Simulation summary

Compound  Case  Method  Calculated lowest direct bandgap [eV]  measured
powellite (calcium molybdenum oxide)  under biaxial strain of -1.5% in the (001) plane, other dimensions fixed  PBEsol  3.364  unstrained CaMoO4 (tetragonal scheelite, I41/a): band gap = 4.5 eV (single crystal, optical absorption)